Computed values

Within LDA, indium(III) sulfide (In2S3) (I41/amd) (-1.5% equibiaxial strain in (001), other strain components zero) is found to have a mean distance to the closest neighbouring atom of 2.480 Å, a d_min(In–first shell) of 2.436 Å and a longest In–neighbour distance in the first coordination sphere of 2.640 Å.
Within PET-OMat-S (machine-learned potential), Ag2Au3Pd4Sn3 (P-3m1) is found to have a Voigt–Reuss–Hill shear modulus of 11.80 GPa, a Hill-averaged Young's modulus of 34.13 GPa, an elastic stiffness c11 of 147.6 GPa, an elastic stiffness c12 of 91.80 GPa, an elastic stiffness c13 of 84.08 GPa and an elastic stiffness c33 of 141.3 GPa.
AuLiMgSn (F-43m) was studied in WC (remark: doubtful), where its ⟨vF⟩ equals 7.939 10⁵ m/s.
AuNaO4Sc2 (C2/m) was studied in SevenNet-0 (machine-learned potential), where its Voigt–Reuss–Hill shear modulus equals 29.78 GPa and its Hill-averaged Young's modulus equals 82.32 GPa.
A sheet of BiSbSTe2 was studied in PBE, where its theoretical energy band gap equals 0.84 eV.
CSiSnV (P3m1) was studied in PBEsol, where its total magnetic moment per atom equals 0.78 μB/atom.
Al4SSe3 (P3m1) was studied in PBE+D3(BJ), where its wavenumber of the lowest-lying optical phonon at the Brillouin zone centre (negative if imaginary) equals 23.50 cm⁻¹.
Within PBE, Ag3CdNiSe4 (P-43m) (collinear AFM, moments changing sign from one (001) plane to the next) is found to have a ρ of 5.915 g/cm^3 and a mean distance to the closest neighbouring atom of 2.566 Å.
C4Ge3Si7 (R3m) (under biaxial strain of -0.75% in the (0001) plane) was studied in GFN1-xTB (tight binding), where its DOS near EF (about ±0.4 eV) equals 0.208 states/eV per atom.
CdSnTe2 (P4mm) was studied in PBEsol, where its DOS near EF (about ±0.2 eV) equals 0.394 states/eV per atom.
Within PBEsol, AlAuGa (F-43m) is found to have an elastic stiffness c44 of 39.55 GPa, an isotropic Poisson ratio (VRH) of 0.376, a longitudinal sound speed in the polycrystalline material of 4.003 km/s, a vt (polycrystal) of 1.785 km/s and a ΘD (elastic) of 227.9 K.
GeSi7 (C2/m) (+1.5% biaxial strain in the (010) plane) was studied in r²SCAN, where its a-axis length equals 25.70 Å, its unit-cell parameter b equals 3.841 Å, its c-axis length equals 6.795 Å, its ρ equals 2.676 g/cm^3, its mean distance to the closest neighbouring atom equals 2.374 Å and its d_min(Ge–first shell) equals 2.396 Å.
S5SeZn6 (P3m1) (under biaxial strain of +0.75% in the (0001) plane) was studied in PBEsol, where its strain perpendicular to the (0001) plane equals -0.467 %.
Within PET-MAD-S 1.6 (machine-learned potential), HfO4Ti (F-43m) (under biaxial strain of +1% in the (001) plane) is found to have an energy difference ΔE with respect to the unstrained lattice of 0.715 meV/atom and a mean in-plane stress σ∥ (positive = tensile) of 0.429 GPa.
Within PBE, PbSiSn2 (P3m1) is found to have a DOS near EF (about ±0.2 eV) of 0.233 states/eV per atom and a ⟨vF⟩ of 4.207 10⁵ m/s.
Au5Ga (R32) was studied in PET-OMat-S (machine-learned potential), where its E_f equals -0.07 eV/atom.
IK3Mo2O7 (P63/mmc) was studied in PBEsol, where its E_f equals -2.05 eV/atom.
Within PBEsol, double perovskite CrFeLa2O6 (R-3) (remark: doubtful) is found to have a hole effective mass mh* harmonically averaged over directions of 3.696 m0.
Within PET-MAD-S 1.6 (machine-learned potential), InMg5 (P-62m) (under biaxial strain of +1.6% in the (0001) plane) is found to have a volume per atom of 22.9 Å³/atom.
Within PBE, FeNi3 (I4/mmm) is found to have a volume per atom of 11.1 Å³/atom. In the lab, FeNi3 (Pm-3m) shows a volume of 11.14 Å³/atom (diffraction).
Lu2MgO4 (I4/mmm) was studied in MACE-MPA-0 (machine-learned potential) (remark: without LO-TO splitting), where its maximum zone-center phonon frequency (no LO-TO splitting) equals 878 cm⁻¹.
CdCoO2 (R-3m) (keeping the CoNiO2 lattice) was studied in LAK, where its total magnetic moment per atom equals 0.75 μB/atom.
Within PBEsol, Pb3SnRu2O9 (P4/mmm) is found to have a total magnetic moment per atom of 0.24 μB/atom.
Within MACE-MPA-0 (machine-learned potential), BaO6PbTi2 (Pmm2) (under biaxial strain of +1.5% in the (100) plane) is found to have an energy difference ΔE with respect to the unstrained lattice of 1.983 meV/atom and a mean in-plane stress σ∥ (positive = tensile) of 1.452 GPa.
zinc-blende GeSi (F-43m) was studied in PBEsol, where its ε(0) equals 15.1.
BrCdSbSn (Pmmn) was studied in PBE, where its DOS near EF (about ±0.2 eV) equals 0.268 states/eV per atom.
AlN2Y (P4/mmm) was studied in PBEsol, where its bulk modulus B equals 186 GPa.
Pb6Se3Sn2Te5 (Amm2) (+1% equibiaxial strain in (001), other strain components zero) was studied in PET-OMat-S (machine-learned potential), where its energy difference ΔE with respect to the unstrained lattice equals 2.173 meV/atom and its mean in-plane stress σ∥ (positive = tensile) equals 1.027 GPa.
Within PET-OMat-S (machine-learned potential), LaPt2Zn (P4/mmm) is found to have a wavenumber of the lowest-lying optical phonon at the Brillouin zone centre (negative if imaginary) of 49.51 cm⁻¹.
cubic LAO (Pm-3m) (under biaxial strain of -1.2% in the (111) plane) was studied in MACE-MPA-0 (machine-learned potential), where its energy difference ΔE with respect to the unstrained lattice equals 4.514 meV/atom and its mean in-plane stress σ∥ (positive = tensile) equals -5.532 GPa.
body-centered cubic gold was studied in PET-OMAD-S (machine-learned potential), where its volume per atom equals 17.0 Å³/atom. In experiments on Au (Fm-3m), the volume is 16.88 Å³/atom (293 K, diffraction).
HfGeSi2O8 (P3) was studied in MACE-MPA-0 (machine-learned potential), where its wavenumber of the lowest-lying optical phonon at the Brillouin zone centre (negative if imaginary) equals -32.34 cm⁻¹.